DFT results

* La2GaAl2Ge (P-6m2), +0.5% biaxial strain in the (0001) plane: GGA-PBEsol DOS within ~0.2 eV of E$_{F}$ 0.446 states/eV per atom, elastic strain energy 0.633 meV per atom, mean in-plane stress (negative in compression) 0.870 GPa
* intermetallic LaZn$_{2}$ (P6/mmm): PET-OMat-S (machine-learned potential) max. Γ phonon freq. (computed cell) 161.7 cm^-1
* SrB$_{2}$C$_{2}$ (I4/mcm): r²SCAN frequency of the lowest Γ-point optical mode (negative values denote imaginary frequencies) 146.3 cm^-1, linear thermal expansivity normal to the c-axis at room temperature 0.489 ppm/K, linear thermal expansion coefficient parallel to the c axis at room temperature 17.30 ppm/K
* TaMoCN (Pmn2$_{1}$): GGA-PBEsol compression modulus 359 GPa
* intermetallic Ag$_{2}$Pt$_{5}$ (I4/mmm): PET-MAD-S 1.6 (machine-learned potential) elastic constant C$_{44}$ 42.28 GPa, Poisson's ratio (Hill) 0.391, speed of sound (longitudinal, polycrystalline) 3.504 km/s, transverse elastic wave velocity in the polycrystal 1.482 km/s, Debye temperature (elastic) 198.4 K
* Ra2AuInO4 (P4/mmm), +0.75% biaxial strain in the (110) plane: r2SCAN+D3(BJ) average volume per atom 19.1 A^3/atom
* double perovskite Ba$_{2}$ScTaO$_{6}$ (Fm$\bar{3}$m): DD-RSH-CAM calculated electronic band gap 5.94 eV; vs experiment: band gap = 4.66 eV (powder, diffuse reflectance)
* K5CuO2Te (P4/mmm): GGA-PBEsol E$_{f}$ -1.10 eV per atom
* Hg$_{4}$Zn$_{3}$Se$_{2}$Te$_{5}$ (R3m), +2.4% biaxial strain in the (11-20) plane: Stillinger-Weber (force field) average volume per atom 30.2 A^3/atom
* AgGeP (R3m), on the lattice of AuGeP: BEEF-vdW (remark: without LO-TO splitting) highest phonon wavenumber at q = 0 (without LO–TO splitting) 423 cm^-1
* intermetallic CaInSn$_{4}$ (C2/m): r²SCAN (remark: doubtful: it relaxed to a cell whose proportions differ from the given one's by over 8%) average volume per atom 28.0 A^3/atom
* Al$_{2}$O$_{3}$ (aluminum oxide) (P6$_{3}$/mmc), at 4 GPa: DD-r2SCANH calculated electronic band gap 8.20 eV; vs experiment: Al2O3 (R-3c) at ambient pressure: band gap = 8.8 eV